| formula | space group | system | method | remark | result | experiment |
|---|---|---|---|---|---|---|
| RbNa3Li12Si4O16 | I4/m | - | r2SCAN, quasi-harmonic to first order | - | average linear CTE at 300 K (r2SCAN) 17.3 ppm/K; r2SCAN-calculated mean Grüneisen constant at 300 K 1.35; r2SCAN thermal pressure coefficient at 300 K 3.77 MPa/K | - |
| ordered Ba0.5Ca0.5TiO3 | Amm2, #38 | (100) surface plane | r2SCAN+rVV10 | - | surface energy σ 1.32 J/m² | - |
| baddeleyite-type NbON | P2_1/c, #14 | - | r2SCAN+rVV10 | - | net spin moment 0.00 μ_B/atom | - |
| rhombohedral Bi2Te3 | - | (0001) surface plane | r2SCAN+rVV10 | - | semilocal IP 5.25 eV; E_vac − E_CBM (semilocal DFT) 4.52 eV | Bi2Te3 (R-3m): ionisation energy 5.3 eV (photoemission threshold), electron affinity 5.2 eV |
| Dy2Cu12Ga5 | R-3m, #166 | (01-11) surface plane | DFT (r2SCAN) | - | surface energy σ 1.36 J/m² | - |
| ZrCu2Zn | Fm-3m, #225 | (211) surface plane | DFT (r2SCAN) | - | vacuum work function 4.04 eV | - |
| TaGa3 | I4/mmm | - | r2SCAN, for its lowest face | - | specific surface energy 1.24 J/m²; work function Φ 4.41 eV | - |
| CaSnO3 | Pnma | - | r2SCANh | - | net spin moment 0.00 μ_B/atom | - |
| RbB6 | Pm-3m, #221 | - | DFT (r2SCAN) | - | bulk modulus B_0 138 GPa | - |
| La5AgTe4 | I4/m | - | DFT (r2SCAN) | - | volumetric mass density 6.46 g/cm3; energy relative to the most stable decomposition products 17 meV atom⁻¹; cohesive energy 4.67 eV atom⁻¹; total DOS at the Fermi energy 0.51 per eV per atom | - |
| ScRh2Sn2 | Pmmn, #59 | (100) surface plane | DFT (r2SCAN) | - | vacuum work function 4.21 eV | - |
| Tl2ZnTe2 | Ibam, #72 | - | hybrid DFT (HSE06) | - | computed direct gap E_g^dir 1.39 eV | - |
| Sc3BO6 | Pnma | neutral O vacancy, O-rich | DFT (r2SCAN) | - | E_form 6.87 eV | - |
| Zn2SiO4-IV | - | Sb-for-Si substitution | r2SCAN, against HSE06's band edges | - | depth of the donor charge transition level from the CBM 1.36 eV; acceptor level above the VBM 3.46 eV; depth of the defect's deepest level from the nearer band edge 1.36 eV | - |
| LaRuGa2 | Cmcm, #63 | - | DFT (r2SCAN) | - | mean atomic volume 19.9 Å3/atom | - |
| Nb6OsPd | Pm-3, #200 | (211) surface plane | DFT (r2SCAN) | - | surface energy σ 2.67 J/m² | - |
| LaGaSe2 | Pm, #6 | - | HSE06+D3 | - | net spin moment 0.00 μ_B/atom | - |
| triclinic Mn4Al11 | - | - | DFT (r2SCAN) | - | r.m.s. velocity on the Fermi surface 3.28 10⁵ m/s | - |
| BaAg2O4 | I4_1/a, #88 | - | r2SCAN+U | - | mean atomic volume 15.1 Å3/atom | - |
| ordered Mn2Ga0.5Al0.5 | P-1, #2 | - | DFT (r2SCAN) | - | mean atomic volume 14.4 Å3/atom | - |
| NiCu2 | P-3m1, #164 | - | DFT (r2SCAN) | - | mean atomic volume 11.0 Å3/atom | - |
| Sr4As2S | I-42d | - | hybrid DFT (HSE06) | - | computed direct gap E_g^dir 2.13 eV; computed E_g (with SOC) 2.05 eV; volumetric mass density 4.31 g/cm3; energy relative to the most stable decomposition products 11 meV atom⁻¹ | - |
| rhombohedral FeF3 | - | - | r2SCAN+U | - | net spin moment 0.00 μ_B/atom | - |
| AlGePo | R-3m, #166 | (0001) surface plane | r2SCAN+D4 | - | surface energy σ 0.10 J/m² | - |
| Sr2AlO4 | I4/mmm, #139 | - | DFT (r2SCAN) | - | enthalpy of formation -2.91 eV atom⁻¹ | - |
| CaZrO3 | R-3, #148 | elements: metals | DFT (r2SCAN) | - | formation energy of the most stable exchange antisite pair 1.59 eV | - |
| AgZn3GaS5 | C222_1, #20 | - | DFT (r2SCAN) | - | volumetric mass density 4.37 g/cm3; energy relative to the most stable decomposition products 19 meV atom⁻¹; cohesive energy 3.31 eV atom⁻¹ | - |
| CoCN2 | P6_3/mmc, #194 | (20-21) surface plane | DFT (r2SCAN) | may be polar | surface energy σ 0.76 J/m² | - |
| scheelite-type CaMoO4 | I41/a | - | r2SCAN, harmonic | - | r2SCAN frequency of the lowest optical mode at Γ (negative values denote imaginary frequencies) 113 cm^-1; highest optical phonon frequency at the Gamma point calculated with r2SCAN without LO/TO splitting 895 cm^-1; lowest r2SCAN vibrational frequency among modes that double the unit cell (negative for an imaginary mode) 72 cm^-1; frequency of the leading phonon instability in r²SCAN (negative, 0 if no mode is unstable) 0 cm^-1; r²SCAN maximum phonon frequency ω_max 916 cm^-1; r²SCAN mean phonon frequency 377 cm^-1 | highest zone-centre phonon 877 cm⁻¹ (Raman spectroscopy) |
| YCu5 | F-43m, #216 | - | DFT (r2SCAN) | - | enthalpy of formation -0.17 eV atom⁻¹ | - |
| K2CuCl5 | I4mm | (100) surface | r2SCAN+rVV10 | - | surface energy σ 0.26 J/m² | - |
| Ga2SbTe3 | Immm, #71 | - | r2SCAN+rVV10 | - | mean atomic volume 27.3 Å3/atom | - |